When unstrained Ag3VO4 (C2/c) is measured, the volume is 14.55 Å³/atom (153 K, diffraction). At the r²SCAN level, triclinic Ag3VO4 (space group P-1, No. 2) (biaxially strained by +1% in the (001) plane) shows an average volume per atom of 14.6 Å^3/atom. When AlRu (Pm-3m) is measured, the volume is 13.39 Å³/atom (diffraction). According to vdW-DF-cx, B2 AlRu (space group Pm-3m) has an average volume per atom of 13.3 Å^3/atom. At the GGA-PBEsol level, monoclinic Sn3SiO8 (space group P2, No. 3) (ε_[100] = +1%, uniaxial) shows an average volume per atom of 10.9 Å^3/atom. At the GGA-PBE level, Fe4Pt3Pd (space group Cmmm) (-0.5% biaxial strain in the (010) plane) shows an average volume per atom of 13.9 Å^3/atom.